DFT results

rhombohedral ZnAl4As4S [R3m], ε_biax = +2.4% in the (0001) plane | r2SCAN+D3(BJ)-ATM | ε(0): 10.5
cubic Cu3N [Pm-3m], -1.5% strain applied along the [111] axis | GGA-PBEsol | average volume per atom: 13.5 Å³/atom [experimental value: unstrained Cu3N (Pm-3m): volume 13.87 Å³/atom (diffraction)]
monoclinic ZnCdAs2O7 [Cc] | MS-PBEl (remark: doubtful: it includes the strain energy of another functional's geometry) | enthalpy of mixing ΔH_mix from the C2/c end members Zn2As2O7 and Cd2As2O7: 12.99 meV/atom
Zr5TaAu2 [P-4m2] | PET-OMat-S (machine-learned potential) | average volume per atom: 20.6 Å³/atom
triclinic InAu2Bi [P1] | r²SCAN | average volume per atom: 23.0 Å³/atom
VPdSi [P63/mmc] | HSE | magnetic moment: 0.85 μB/atom
tetragonal ordered Sr0.5Ca0.5RuGe [P4mm] | AM05 | electronic DOS in a window of about ±0.2 eV centered on the Fermi energy: 0.376 states/eV per atom
MgCd2Zn2Se5 [R3m] | HSE | calculated Eg (direct): 1.985 eV
Mg2PbSe4 [I-42m] | GGA-PBEsol (remark: doubtful) | average ε∞: 9.213 | orientationally averaged refractive index in the long-wavelength limit: 3.035
cubic Ni3Al [Fm-3m] | WC | calculated band gap: 0.00 eV [experimental value: Ni3Al (phase not stated): band gap 0 eV (metallic, no gap)]
rhombohedral Ti7NbC4 [R3m] | GGA-PBEsol | average volume per atom: 13.1 Å³/atom
W2Co3Cu [R-3m], on the lattice of Nb2Co3Cu | HSEsol | magnetic moment: 1.21 μB/atom